Computed values

Formula, Symmetry, Case, Method, Remark, Result, lab value
rutile-type silicon(IV) oxide, -, -, PET-MAD-S 1.6 (machine-learned potential), -, shear modulus (Hill average) 221.7 GPa; Young's modulus (Hill average) 529.6 GPa; elastic constant C11 425.7 GPa; elastic constant C12 176.1 GPa; elastic constant C13 186.7 GPa; elastic constant C33 723.1 GPa, "shear modulus = 220.3 GPa (single crystal, Hill average of measured single-crystal constants), Young's modulus = 536.2 GPa (single crystal, Hill average of measured single-crystal constants), C11 = 453 GPa (stishovite (rutile structure), 298 K), C12 = 211 GPa (stishovite (rutile structure), 298 K), C13 = 192 GPa (single crystal, Brillouin scattering), C33 = 776 GPa (stishovite (rutile structure), 298 K)"
Al5Co, No. 123, -, EAM (force field), -, shear modulus (Hill average) 33.60 GPa; Young's modulus (Hill average) 88.64 GPa; elastic constant C11 142.7 GPa; elastic constant C12 55.45 GPa; elastic constant C13 64.77 GPa; elastic constant C33 93.16 GPa, -
CSiO4, No. 216, -, DFT-PBE, -, shear modulus (Hill average) 69.52 GPa; Young's modulus (Hill average) 184.6 GPa; elastic constant C11 234.8 GPa; elastic constant C12 150.8 GPa; elastic constant C44 97.48 GPa, -
W2TeO9, No. 65, -, DFT-PBE, -, shear modulus (Hill average) 110.4 GPa; Young's modulus (Hill average) 270.7 GPa; Poisson's ratio (Hill average) 0.226; longitudinal speed of sound in a polycrystal 7.304 km/s; transverse speed of sound in a polycrystal 4.346 km/s, -
Ga2Ru, No. 70, with the lattice vectors of RuAl2, DFT-PBEsol, -, shear modulus (Hill average) 103.2 GPa; Young's modulus (Hill average) 262.4 GPa; Poisson's ratio (Hill average) 0.272; longitudinal speed of sound in a polycrystal 5.819 km/s; transverse speed of sound in a polycrystal 3.259 km/s; elastic Debye temperature 451.3 K, "unstrained Ga2Ru (orthorhombic TiSi2 type, Fddd): Debye temperature = 450 K (ceramic, from elastic constants, ultrasonic pulse echo)"
HfSi3C4, No. 156, -, GFN1-xTB (tight binding), doubtful: the cell is unstable against strain in DFT, shear modulus (Hill average) 38.48 GPa; Young's modulus (Hill average) 107.0 GPa; elastic constant C11 314.1 GPa; elastic constant C12 102.1 GPa; elastic constant C13 76.32 GPa; elastic constant C33 323.3 GPa, -
HgSiNSb, No. 156, -, DFT-PBE, -, shear modulus (Hill average) 23.90 GPa; Young's modulus (Hill average) 63.32 GPa; elastic constant C11 100.5 GPa; elastic constant C12 41.10 GPa; elastic constant C13 29.73 GPa; elastic constant C33 143.6 GPa, -
W8CoPdSi2, P422, -, SevenNet-0 (machine-learned potential), -, shear modulus (Hill average) 59.88 GPa; Young's modulus (Hill average) 166.9 GPa; elastic constant C11 343.5 GPa; elastic constant C12 269.3 GPa; elastic constant C13 202.6 GPa; elastic constant C33 337.1 GPa, -
Ti, Fm-3m, -, EAM (force field), -, shear modulus (Hill average) 34.02 GPa; Young's modulus (Hill average) 91.52 GPa; elastic constant C11 119.9 GPa; elastic constant C12 87.78 GPa; elastic constant C44 56.02 GPa; highest zone-centre vibration of the computed cell 283.6 cm⁻¹, "Ti (P63/mmc): shear modulus = 43.4 GPa (single crystal, Hill average of measured single-crystal constants); Ti (hcp, P63/mmc): Young's modulus = 110 GPa"
ScGa5N6, No. 146, -, GFN1-xTB (tight binding), -, shear modulus (Hill average) 42.01 GPa; Young's modulus (Hill average) 110.8 GPa; elastic constant C11 166.2 GPa; elastic constant C12 77.42 GPa; elastic constant C13 61.36 GPa; elastic constant C33 187.7 GPa, -
AlInN2, No. 156, -, PET-OMAD-S (machine-learned potential), -, shear modulus (Hill average) 71.47 GPa; Young's modulus (Hill average) 186.5 GPa; elastic constant C11 253.5 GPa; elastic constant C12 114.8 GPa; elastic constant C13 94.05 GPa; elastic constant C33 325.1 GPa, -
W3TaCN3, No. 156, -, PET-MAD-S 1.6 (machine-learned potential), -, shear modulus (Hill average) 143.0 GPa; Young's modulus (Hill average) 371.2 GPa; elastic constant C11 491.3 GPa; elastic constant C12 181.1 GPa; elastic constant C13 195.8 GPa; elastic constant C33 660.4 GPa, -
La2NiAlO6, C2/m, -, MACE-MPA-0 (machine-learned potential), -, shear modulus (Hill average) 46.93 GPa; Young's modulus (Hill average) 127.2 GPa; Poisson's ratio (Hill average) 0.355; longitudinal speed of sound in a polycrystal 5.635 km/s; transverse speed of sound in a polycrystal 2.670 km/s; elastic Debye temperature 395.2 K, -
MoWV2Zr2, No. 12, -, SevenNet-0 (machine-learned potential), -, shear modulus (Hill average) 19.55 GPa; Young's modulus (Hill average) 56.49 GPa, -
Pd3Rb2Te4, No. 70, -, MACE-MPA-0 (machine-learned potential), -, shear modulus (Hill average) 5.85 GPa; Young's modulus (Hill average) 15.84 GPa; Poisson's ratio (Hill average) 0.355; longitudinal speed of sound in a polycrystal 2.123 km/s; transverse speed of sound in a polycrystal 1.006 km/s; elastic Debye temperature 106.2 K, -
Mo4S2SeTe5, P3m1, -, rev-vdW-DF2, doubtful, shear modulus (Hill average) 28.68 GPa; Young's modulus (Hill average) 70.87 GPa; elastic constant C11 144.2 GPa; elastic constant C12 37.66 GPa; elastic constant C13 12.83 GPa; elastic constant C33 49.43 GPa, -
Al3Sc3YN7, No. 160, -, PET-OMAD-S (machine-learned potential), -, shear modulus (Hill average) 148.1 GPa; Young's modulus (Hill average) 359.3 GPa; elastic constant C11 425.2 GPa; elastic constant C12 119.1 GPa; elastic constant C13 76.45 GPa; elastic constant C33 481.2 GPa, -
SnCSi2O8, No. 5, -, SevenNet-0 (machine-learned potential), -, shear modulus (Hill average) 29.53 GPa; Young's modulus (Hill average) 67.56 GPa, -
SnGeC14, No. 44, -, PET-MAD-S 1.6 (machine-learned potential), -, shear modulus (Hill average) 139.3 GPa; Young's modulus (Hill average) 358.4 GPa, -
CoPtFe6, No. 123, -, PET-OMat-S (machine-learned potential), -, shear modulus (Hill average) 71.84 GPa; Young's modulus (Hill average) 188.2 GPa; elastic constant C11 280.6 GPa; elastic constant C12 68.49 GPa; elastic constant C13 143.1 GPa; elastic constant C33 217.8 GPa, -
Cr2Hf3N5, No. 166, -, MACE-MPA-0 (machine-learned potential), -, shear modulus (Hill average) 101.4 GPa; Young's modulus (Hill average) 266.3 GPa; elastic constant C11 392.4 GPa; elastic constant C12 177.3 GPa; elastic constant C13 159.8 GPa; elastic constant C33 360.6 GPa, -
Bi5AsSe3Te3, P3m1, -, r²SCAN+rVV10, -, shear modulus (Hill average) 21.93 GPa; Young's modulus (Hill average) 54.79 GPa; elastic constant C11 84.64 GPa; elastic constant C12 24.03 GPa; elastic constant C13 23.98 GPa; elastic constant C33 38.49 GPa, -
Cs2TiCl6, Fm-3m, -, MACE-MPA-0 (machine-learned potential), -, shear modulus (Hill average) 4.28 GPa; Young's modulus (Hill average) 10.71 GPa; elastic constant C11 11.84 GPa; elastic constant C12 4.81 GPa; elastic constant C44 4.89 GPa; Poisson's ratio (Hill average) 0.250, -
Ba3ZrHf2O9, P4/mmm, -, MACE-MPA-0 (machine-learned potential), -, shear modulus (Hill average) 92.83 GPa; Young's modulus (Hill average) 232.4 GPa; elastic constant C11 296.3 GPa; elastic constant C12 86.28 GPa; elastic constant C13 85.82 GPa; elastic constant C33 295.8 GPa, -